First-principles data

ordered Ru8Si0.5Ge0.5 (C2/m)
functional: r2SCAN meta-GGA
atomic volume: 13.6 Å^3/atom

Sc6TaO12 (R-3)
functional: DFT (PBEsol)
atomic volume: 11.3 Å^3/atom

BaS6 (C2/c)
functional: HSE06 hybrid DFT
atomic volume: 30.0 Å^3/atom

vacancy-ordered double perovskite Rb2ZrCl6
functional: DFT (PBEsol)
atomic volume: 28.6 Å^3/atom
measured: volume 29.29 Å³/atom (diffraction)

CaMg2Hf9N3 (P-3m1)
functional: DFT (PBEsol)
atomic volume: 17.8 Å^3/atom

Pb5SnS6 (C2/m)
functional: r2SCAN meta-GGA
atomic volume: 26.3 Å^3/atom

La8Ga6AlTl (Fmm2)
functional: r2SCAN meta-GGA
atomic volume: 29.0 Å^3/atom

Mg2HgZn2Te5 (Imm2)
functional: PET-MAD-S 1.6 (machine-learned potential)
atomic volume: 31.8 Å^3/atom